Simulation summary

Calculations on WZ AlAs (under uniaxial strain of +1.2% in the [0001] direction) with r²SCAN yield a volume of 23 Å³ per atom. Experiment gives unstrained AlAs (F-43m) a volume of 22.67 Å³/atom (diffraction).
Calculations on Rb<sub>2</sub>LiRhBr<sub>6</sub> in No. 164 with PBEsol yield a formation energy of -1.3 eV per atom.
Calculations on Mg4SeTe3 in R3m (-2.4% biaxial strain in the (0001) plane) with HSE06 yield a calculated band gap of 2.7 eV.
Calculations on MgCa<sub>2</sub>S<sub>3</sub> in No. 71 with PBEsol yield a bulk modulus of 66 GPa.
Calculations on Pb<sub>2</sub>ZrNbO<sub>6</sub> in No. 160 with HSE06 yield a formation energy of -2.2 eV per atom.
Calculations on La2AsTe in R-3m with HSE06 yield a density of states within about 0.2 eV of the Fermi level of 0.365 states/eV per atom and a mean Fermi velocity of 6.437 10⁵ m/s.
With HSE06, we obtain for Sc<sub>2</sub>YN<sub>3</sub> in No. 164 a calculated band gap of 0.9 eV.
With r²SCAN, we obtain for Cs<sub>3</sub>KAu<sub>2</sub>AsP in No. 6 (biaxially strained by +1% in the (001) plane) a volume of 35 Å³ per atom.
With SevenNet-0 (machine-learned potential), we obtain for MgCd2ZnS4 in Pm a formation energy of -0.9 eV per atom.
Calculations on Ba<sub>2</sub>SeH<sub>2</sub> in No. 139 with HSE06 yield a volume of 24 Å³ per atom.
With PBEsol, we obtain for HoCo3B2 in P6/mmm (+3% uniaxial strain along [11-20], other dimensions held) a net magnetic moment of 0.7 μB per atom. As measured, unstrained HoCo3B2 (P6/mmm) has a saturation moment per atom of 1.627 μB (magnetization at 4.2 K up to 7 T).
With LDA, we obtain for PdPtSi in No. 216 a density of states within about 0.2 eV of the Fermi level of 0.446 states/eV per atom and a mean Fermi velocity of 6.414 10⁵ m/s.
With PET-OMAD-S (machine-learned potential), we obtain for Ta2TiSi2C5 in P3m1 an elastic constant C44 of 56.35 GPa, a Poisson's ratio (Hill average) of 0.316, a longitudinal speed of sound in a polycrystal of 6.580 km/s, a transverse speed of sound in a polycrystal of 3.413 km/s and an elastic Debye temperature of 492.6 K.
Calculations on Li2La4Pd3Pt3 in I4/mmm with PET-MAD-S 1.6 (machine-learned potential) yield a volume of 21 Å³ per atom.
Calculations on Sr<sub>6</sub>Bi<sub>3</sub>IBr<sub>2</sub> in No. 12 with HSE06 yield a formation energy of -1.5 eV per atom.
With LDA, we obtain for Ge2Si3C3 in Pm a volume of 13 Å³ per atom.
With N12, we obtain for HfZr<sub>2</sub>MoN<sub>4</sub> in No. 156 a formation energy of -1.2 eV per atom.
Calculations on CaZrN<sub>2</sub> in No. 166 (P = 8 GPa) with WC yield a calculated smallest direct gap of 0.872 eV.
With PBEsol, we obtain for Hf2Ru3Sn in P-3m1 a lowest optical phonon at the zone centre (negative if imaginary) of 139.2 cm⁻¹.
Calculations on Hf<sub>3</sub>Pd in No. 123 with HSE06 yield a volume of 20 Å³ per atom.
Calculations on Ti<sub>3</sub>MoC<sub>2</sub>N<sub>2</sub> in No. 65 with MACE-MPA-0 (machine-learned potential) yield a volume of 10 Å³ per atom.
With mBEEF, we obtain for K<sub>2</sub>Li<sub>2</sub>SeTe in No. 99 (under uniaxial strain of -1.2% in the [110] direction) an energy relative to the unstrained cell of 0.827 meV/atom and a uniaxial stress, positive in tension of -0.702 GPa.
Calculations on MgHgSn<sub>2</sub>As<sub>2</sub>P<sub>2</sub> in No. 5 with SCAN (remark: doubtful: it includes the strain energy of another functional's geometry) yield an energy of mixing from MgHgSn2As4 and MgHgSn2P4 in the I-4 structure of 3.483 meV/atom.
With PET-OMAD-S (machine-learned potential), we obtain for HfPd2Cu in P4/mmm (remark: without LO-TO splitting) a highest zone-center phonon frequency of 194 cm⁻¹.
Calculations on BaSiN<sub>2</sub> in No. 122 with MS0 yield a mean electron effective mass of 0.74 electron masses.
With r²SCAN, we obtain for cubic Ra2LaRuO6 in No. 225 (remark: not the ground state) a volume of 16 Å³ per atom.
With r²SCAN, we obtain for K<sub>2</sub>InGaH<sub>4</sub> in No. 38 a formation energy of -0.3 eV per atom.
With PBEsol, we obtain for TaNi<sub>5</sub> in No. 216 a bulk modulus of 248 GPa.
Calculations on In3GaP2As2 in Amm2 with GW (G0W0 from HSE06) yield a calculated smallest direct gap of 0.976 eV.
With PBEsol+SOC, we obtain for NaLi<sub>3</sub>TiS<sub>4</sub> in No. 215 a hole mass (harmonic mean over directions) of 1.798 m_e.
Calculations on CuAuZnSnSe<sub>4</sub> in No. 82 with BEEF-vdW yield a formation energy of -0.3 eV per atom.
With r2SCAN+D3(BJ), we obtain for alpha-ZnP2 in P43212 (+3% biaxial strain in the (001) plane) a calculated smallest direct gap of 1.444 eV. As measured, unstrained ZnP2 (P41212) has a smallest direct gap of 2.46 eV (optical spectra).